Calculated properties

formula & symmetry & case & method & remark & result & experiment \\
\hline
(001) PoOI$_{2}$ surface & P2$_{1}$/m, No. 11 & - & r2SCAN+rVV10 & - & ionisation energy 6.28 eV & - \\
STGS & P321, No. 150 & - & r2SCAN & - & total magnetic moment per atom 0.00 μB/atom & - \\
Au$_{3}$NbTe$_{4}$ & P$\bar{4}$3m, No. 215 & - & r2SCAN+rVV10 & - & volumetric mass density 8.29 g/cm3; formation energy ΔE$_{cp}$ relative to the most competing phases -2 meV/atom; cohesive energy (E$_{coh}$) 3.77 eV per atom & - \\
crystal of CuBr grown at anion share 1 and a temperature of 100 °C, with lithium doping of 10^20.5 per cm³ & - & - & HSE (33% exact exchange) with PBEsol spin-orbit shift & - & acceptor level above the valence band maximum 0.238 eV & - \\
CuAlS$_{2}$ with Zn impurities at 10^18.5 cm⁻³, obtained under growth conditions of T = 600 °C, anion share 0.7 and Cu share 0.6 & - & - & our DFT code (r2SCAN) & - & decimal logarithm of the solubility in atoms per cubic centimetre 20.38; chemical potential excess over saturation -0.415 eV & - \\
(001) anti-K2NiF4-type Ba$_{4}$Bi$_{2}$O surface & - & - & PBE & - & surface energy γ 0.25 J/m^2 & - \\
Ba2BiInO6 & Fm-3m & - & HSE06 & - & calculated VBM–CBM gap 0.86 eV & - \\
crystal of SnSe grown at anion share 1 and a temperature of 300 °C, with sodium doping of 10^18.63 per cm³ & - & - & our DFT code (r2SCAN) & an upper limit & base-10 logarithm of the compensating charge per cubic centimeter 12 & - \\
PrCuSi & P6$_{3}$/mmc, No. 194 & - & r2SCAN & 4f levels left out & calculated VBM–CBM gap 0.00 eV & - \\
Al$_{6}$C$_{3}$N$_{2}$ & R$\bar{3}$m, No. 166 & - & r2SCAN & - & calculated VBM–CBM gap 0.00 eV & - \\
CsPtGe2Sb & I4mm & - & r2SCAN+rVV10 & - & total magnetic moment per atom 0.00 μB/atom & - \\
Pd4PtSnP & P4/mmm & - & r2SCAN & - & ΔH$_{f}$ -0.53 eV per atom & - \\
ZrNCl & P-3m1 & (0001) surface & band alignment in G0W0 (on r2SCAN's bands) & - & E$_{vac}$ − E$_{VBM}$ (G0W0, lowest-energy surface) 7.66 eV; G0W0 electron affinity 4.61 eV & - \\
1T-TiTe2 & P-3m1 & - & r2SCAN+D4 & - & exfoliation energy 17.7 meV/Å^2 & - \\
Ba$_{2}$ZrTiO$_{6}$ & Fm$\bar{3}$m, No. 225 & - & r2SCAN & - & hydrogenic acceptor ionization energy E$_{A}$ 2.96 meV; hydrogenic acceptor radius 19.8 angstrom; total (electronic + ionic) dielectric constant ε$_{0}$ for screening of a point charge 129.7 & - \\
C15 ThIr$_{2}$ & - & - & PBE & - & calculated VBM–CBM gap 0.00 eV & band gap = 0 eV (a metal, no gap) \\
CaAl2ThO6 & P21/m & - & r2SCAN & - & ΔH$_{f}$ -3.56 eV per atom & - \\
HfN/HfO$_{2}$ (1.8 nm)/SiO$_{2}$ (0.7 nm) gate stack with 1 Al and 1 Sc in the cap plane, 3 vacancies in the oxygen plane and 4 vacancies in the contact plane & - & - & PBEsol interface line-up with HSE06 oxide band edges & - & effective work function (EWF) 4.68 eV & - \\
crystal of ZnTe with lithium doping of 10^16 per cm³, thermally annealed at 500 °C following 560 °C growth at anion share 1 under hydrogen at 10^−1 bar & - & - & VASP (PBEsol with hybrid band edges) & - & log10 of the hole concentration in cm⁻³ 16.29; base-10 logarithm of the compensating charge per cubic centimeter 13.37; chemical potential excess over saturation -0.745 eV & - \\
β-silver tetraiodomercurate & - & - & r2SCAN & - & V/N 38.2 Å^3/atom & volume = 36.01 Å³/atom (diffraction) \\
10^17.9 cm⁻³ Ga-doped germanium grown at a temperature of 900 °C & - & - & our DFT code (r2SCAN) & in holes, at the solubility limit & log10 of the doping limit per cubic centimeter 20.94 & - \\
GdPtPb & P$\bar{6}$2m, No. 189 & - & r2SCAN & - & volumetric mass density 13.43 g/cm3; formation energy ΔE$_{cp}$ relative to the most competing phases -24 meV/atom; cohesive energy (E$_{coh}$) 5.11 eV per atom; total density of states (TDOS) at E$_{F}$ 0.36 per eV per atom & - \\
Sr$_{8}$Mn$_{8}$O$_{21}$ & P2/m, No. 10 & - & r2SCAN+U & - & ΔH$_{f}$ -2.58 eV per atom & - \\
(103) BaMg$_{2}$Pb$_{2}$ surface & I4/mmm, No. 139 & - & r2SCAN & - & vacuum work function 3.55 eV & - \\